We ran DFT-PBE on orthorhombic ZrTiSi2 (Pmn21) (remark: without LO-TO splitting) and found that its ω_max(Γ) is 419 cm^-1.
We ran MACE-MPA-0 (machine-learned potential) on rhombohedral Ga4AlN3P2 (R3m) (remark: without LO-TO splitting) and found that its ω_max(Γ) is 640 cm^-1.
We ran EAM (force field) on TaW2Mo2 (I4/mmm) (remark: without LO-TO splitting) and found that its ω_max(Γ) is 216 cm^-1.
When rhombohedral HgSnCO (R3m) is calculated with SevenNet-0 (machine-learned potential) (remark: without LO-TO splitting), the ω_max(Γ) is 630 cm^-1.
We ran PET-MAD-S 1.6 (machine-learned potential) on orthorhombic CuGaS2 (Pmn21) (remark: without LO-TO splitting) and found that its ω_max(Γ) is 411 cm^-1. As measured, CuGaS2 (chalcopyrite, I-42d) has a highest zone-centre phonon of 372 cm⁻¹ (Raman spectroscopy).
We ran PET-MAD-S 1.6+D3(BJ) (machine-learned potential) on monoclinic In4Se3S (Cm) (remark: without LO-TO splitting) and found that its ω_max(Γ) is 284 cm^-1.
When hexagonal Ba2ScCAs (P-6m2) is calculated with DFT-PBE (remark: without LO-TO splitting), the ω_max(Γ) is 260 cm^-1.
When BiSbTe3 (P2/m) is calculated with PET-OMat-S+D3(BJ) (machine-learned potential) (remark: without LO-TO splitting), the ω_max(Γ) is 153 cm^-1. Measurements on BiSbTe3 (alloy, R-3m) find a highest zone-centre phonon of 155.5 cm⁻¹ (Raman).
We ran PET-OMat-S (machine-learned potential) on trigonal WAlN2 (P3m1) (remark: without LO-TO splitting) and found that its ω_max(Γ) is 759 cm^-1.
When YNbO4 (P21) is calculated with SevenNet-0 (machine-learned potential) (remark: without LO-TO splitting), the ω_max(Γ) is 733 cm^-1. Experiment gives YNbO4 (M fergusonite (monoclinic), C2/c) a highest zone-centre phonon of 832 cm⁻¹ (Raman-active modes only, Raman spectroscopy).
When monoclinic VMoH (Cm) is calculated with DFT-PBE (remark: without LO-TO splitting), the ω_max(Γ) is 1487 cm^-1.
When rhombohedral Al2NP (R3m) is calculated with DFT-PBEsol (remark: without LO-TO splitting), the ω_max(Γ) is 640 cm^-1.
When monoclinic In4P3As (Cm) is calculated with PET-MAD-S 1.6 (machine-learned potential) (remark: without LO-TO splitting), the ω_max(Γ) is 314 cm^-1.
We ran PET-MAD-S 1.6 (machine-learned potential) on SnGe4STe4 (R3m) (remark: without LO-TO splitting) and found that its ω_max(Γ) is 234 cm^-1.
When orthorhombic Ni2GaAs (Pmc21) is calculated with MACE-MPA-0 (machine-learned potential) (remark: without LO-TO splitting), the ω_max(Γ) is 232 cm^-1.
When monoclinic Mo3S4Se2 (Cm) is calculated with PET-OMAD-S+D3(BJ) (machine-learned potential) (remark: without LO-TO splitting), the ω_max(Γ) is 444 cm^-1.